Fe3GeTe2 (P63/mmc): calculated and measured properties

Density. Calculations give 6.75 g/cm³ with GGA-PBE, 6.897 g/cm³ with rVV10, 7.06 g/cm³ with r2SCAN+D3(BJ), 7.05 g/cm³ with r2SCAN+rVV10 and 6.77 g/cm³ with r2SCAN meta-GGA. Experiment gives 7.3 g/cm³ (hexagonal, calculated from X-ray cell).

Lattice constant a. Calculations give 4.034 Å with r2SCAN+D3(BJ) and 4.069 Å with rVV10. Measurements give 3.991 Å (single crystal, 295 K, single-crystal X-ray diffraction) and 4.03 Å (hexagonal).

Lattice constant c. Calculations give 16.54 Å with r2SCAN+D3(BJ) and 16.64 Å with rVV10. Experiment gives 16.343 Å (hexagonal), 16.396 Å (hexagonal layered, diffraction), 16.336 Å (single crystal, 295 K, single-crystal X-ray diffraction) and 16.33 Å (layered hexagonal).